Formula & Space group & Case & Functional & Remark & Volume [Å³/atom] & experiment \\
\hline
tetragonal ScAgC$_{2}$ & P4/nmm & at p = 4 GPa & PET-MAD-S 1.6 (machine-learned potential) & - & 12 & - \\
Te-I & - & +0.5% [1$\bar{1}$00] uniaxial strain & SevenNet-0+D3(BJ) (machine-learned potential) & doubtful: this method may have relaxed the cell to another structure than the given one & 31 & unstrained Te (P3221): volume 33.77 Å³/atom (diffraction) \\
hexagonal NiCrP & P$\bar{6}$2m & - & PET-OMat-S (machine-learned potential) & - & 12 & - \\
orthorhombic GeZrSi$_{2}$O$_{8}$ & Amm2 & at p = 1.5 GPa & PET-MAD-S 1.6 (machine-learned potential) & - & 10 & - \\
trigonal MgZn$_{5}$O$_{6}$ & P3m1 & - & GGA-PBE & - & 12 & - \\
cubic NiFe$_{2}$ & Fm$\bar{3}$m & - & MACE-MPA-0 (machine-learned potential) & - & 14 & - \\
orthorhombic CsTlBrF$_{2}$ & Imm2 & -1% [001] uniaxial strain & GGA-PBE & - & 29 & - \\
tetragonal Ti$_{2}$CN & P4/mmm & +1.6% [100] uniaxial strain & revPBE & - & 10 & - \\
tetragonal LuNi$_{2}$B$_{2}$C & I4/mmm & at p = 2 GPa & GGA-PBE & - & 10 & - \\
CaAl2HfO6 & Imm2 & at 8 GPa & GGA-PBE & - & 10 & - \\
SnGeO3 & C2/m & -0.75% biaxial strain in the (001) plane & rev-vdW-DF2 & - & 14 & - \\
zinc-blende InSb & F-43m & - & LDA & - & 34 & volume 33.85 Å³/atom (diffraction) \\